According to DFT-PBEsol, PbSnS2 (R-3m) (+1.5% biaxial strain in the (11-20) plane) has an atomic volume of 25.1 Å³ per atom.

At the DFT-PBE level, rhombohedral BaTiO3 (R3m) shows an E − E(Pm-3m) of -14.44 meV per atom.

According to PBE0@PBE, LiBiO3 (lithium bismuth oxide) (R-3c) (ε_biax = +1% in the (0001) plane) has a calculated Eg of 2.12 eV. Experimentally, unstrained LiBiO3 (Pccn) has a band gap of 1.63 eV.

According to DFT-PBE, In3BP4 (P-43m) (pressure: 0.5 GPa) has a calculated Eg^dir of 0.897 eV.

At the DFT-PBEsol level, Si2GeO6 (C2) (ε_biax = +1.5% in the (001) plane) shows an atomic volume of 13.4 Å³ per atom.

According to DFT (r2SCAN), wurtzite CdO has an atomic volume of 16.4 Å³ per atom. Experiment gives CdO (Fm-3m) a volume of 12.95 Å³/atom (diffraction).

According to DFT-PBEsol, SiGe (Pmna) (-1% biaxial strain in the (001) plane) (remark: doubtful: the gap is so narrow that the bands may be inverted) has an electron effective mass m* of 0.26 m₀.

According to MACE-MPA-0 (machine-learned potential), Na3Sb (sodium antimonide) (Fm-3m) (in the Na3As lattice) (remark: without LO-TO splitting) has a top zone-centre optical mode of 202 cm-1.